When V_Mo⁰ in W3Mo3Al2 (R32, no. 155) (pure-element reservoirs, 32-atom supercell) is calculated with r2SCAN, the formation energy is 3.76 eV.
We ran HSE12 on Au_Fe in L12 Fe3Pt (Pm-3m, no. 221) (substituted fraction x = 1/24) and found that its largest spin moment on one atom is 3.410 μB.
We ran r2SCAN on Zn_Al (site 2 of 3) in InAl5N4As2 (R3, no. 146) (substituted fraction x = 1/10) and found that its lattice constant a is 5.986 Å, its lattice constant c is 17.98 Å, its mean distance from the doped site to its 3 nearest neighbours is 2.157 Å and its change in volume per atom is -1.755 %.
We ran AM05 on the (11-20) surface of TiNb2Ru3 (P-3m1) (4.4 Å film) and found that its density of states within about 0.2 eV of the Fermi level is 0.830 states/eV per atom.
When the (10-10) surface of ThPtAl (P-62m, no. 189) (6.2 Å thick film) is calculated with TASK, the work function is 2.11 eV.
We ran BLYP on Te_Sb in BaMg2Sb2 (C2/c, no. 15) (substituted fraction x = 1/16) (remark: doubtful: it includes the strain energy of another functional's geometry) and found that its substitution energy is 0.14 eV.
We ran HSE06 on Mn_Ti in tetragonal strontium titanium trioxide (I4/mcm, no. 140) (substituted fraction x = 1/8) and found that its theoretical widest gap near the Fermi level is 2.846 eV, its theoretical gap between filled and empty levels is 2.846 eV, its net spin moment of the cell is 3 μB and its largest spin moment on one atom is 2.712 μB. Experiment gives SrTiO3 (perovskite, I4/mcm) a band gap of 3.25 eV (single crystal, 8 K, time-gated photoluminescence).
When Co_Al⁰ (11-fold site) in NbCoAl5 (P4/mmm, no. 123) (supercell size: 28 atoms) is calculated with r2SCAN, the mean outward shift of the defect site's first shell of neighbours is -0.085 Å and the largest shift of a host atom is 0.320 Å.